DFT results

When Sn₃GeSi₂N₈ (space group Pm, No. 6) (biaxially strained by +0.75% in the (100) plane) is calculated with DFT (r2SCAN), the mean atomic volume is 13.6 Å³/atom. We ran DFT (LDA) on Sn₂PbSi (space group Pmm2, No. 25) (biaxially strained by +0.75% in the (001) plane) and found that its mean atomic volume is 30.4 Å³/atom. We ran PBE+U on CrVOF₅ (space group P1, No. 1) and found that its mean atomic volume is 13.2 Å³/atom. When SnGe₂Si₃N₈ (space group Pm, No. 6) (uniaxial strain ∥ [001]: -1%) is calculated with PET-OMat-S (machine-learned potential), the mean atomic volume is 12.1 Å³/atom. When ZrGe₃O₈ (space group C222, No. 21) (biaxially strained by +0.5% in the (001) plane) is calculated with rigid-ion Morse (force field), the mean atomic volume is 11.3 Å³/atom. When ordered Cd₀.₅Zn₀.₅Te (space group P3m1, No. 156) is calculated with DFT (r2SCAN), the mean atomic volume is 31.9 Å³/atom. As measured, unstrained Mn3IrN (Pm-3m) has a volume of 11.98 Å³/atom (diffraction). We ran SevenNet-0 (machine-learned potential) on Mn3IrN (space group Pm-3m) (+1% biaxial strain in the (001) plane) and found that its mean atomic volume is 12.0 Å³/atom. When epsilon-FeSi is calculated with DFT (PBE), the mean atomic volume is 11.1 Å³/atom. In experiments on HfO2 (P21/c), the volume is 11.53 Å³/atom (diffraction). We ran PET-MAD-S 1.6+D3(BJ) (machine-learned potential) on HfO₂ (space group Pca2₁, No. 29) and found that its mean atomic volume is 11.1 Å³/atom. We ran DFT (PBEsol) on ScRu₂ (space group P6₃/mmc, No. 194) (biaxially strained by +2.25% in the (10-10) plane) and found that its mean atomic volume is 16.1 Å³/atom. Measurements on MgNd (Pm-3m) find a volume of 29.23 Å³/atom (diffraction). We ran DFT (r2SCAN) on MgNd (space group P4/mmm) and found that its mean atomic volume is 30.8 Å³/atom. When Ba2ScNbO6 (space group P4/mmm) (+2% uniaxial strain along [110]) is calculated with DFT (r2SCAN), the mean atomic volume is 14.2 Å³/atom. When LuSbAs (space group C2, No. 5) (uniaxial strain ∥ [010]: -3%) is calculated with DFT (PBEsol), the mean atomic volume is 22.7 Å³/atom. We ran DFT (PBEsol) on TiSiO₄ (space group F-43m, No. 216) (P = 1.5 GPa) and found that its mean atomic volume is 20.3 Å³/atom. When TiW₂MoS₈ (space group P3m1, No. 156) is calculated with PBE+D3(BJ), the mean atomic volume is 17.5 Å³/atom. When In₃P₂As (space group Cc, No. 9) (uniaxial strain ∥ [001]: +0.5%) is calculated with DFT (PBEsol), the mean atomic volume is 26.3 Å³/atom. When cubic CsSnBr₃ (space group Pm-3m, No. 221) (biaxially strained by +1% in the (110) plane) is calculated with PET-OMAD-S (machine-learned potential), the mean atomic volume is 38.6 Å³/atom. We ran LAK on ordered Sc₀.₅In₀.₅N (space group P4/mmm, No. 123) (uniaxial strain ∥ [110]: +1%) and found that its mean atomic volume is 12.4 Å³/atom. Measurements on MgCr2O4 (Fd-3m) find a volume of 10.33 Å³/atom (diffraction). We ran DFT (PBE) on MgCr2O4 (space group Cmc21) and found that its mean atomic volume is 9.5 Å³/atom. We ran DFT (LDA) on MnS₂ (space group Pa-3, No. 205) (ferromagnetic (111) planes stacked antiferromagnetically) and found that its mean atomic volume is 13.2 Å³/atom. When Sr₂NiF₆ (space group Cmce, No. 64) is calculated with PBE+U, the mean atomic volume is 15.4 Å³/atom. When TiGe₃O₈ (space group Cmmm, No. 65) is calculated with MACE-MPA-0 (machine-learned potential), the mean atomic volume is 9.9 Å³/atom. In the lab, K2CO3 (P21/c) shows a volume of 15.71 Å³/atom (diffraction). We ran DFT (r2SCAN) on alpha-K₂CO₃ and found that its mean atomic volume is 16.3 Å³/atom. When TiNbAlC (space group P6₃mc, No. 186) is calculated with DFT (r2SCAN), the mean atomic volume is 14.2 Å³/atom.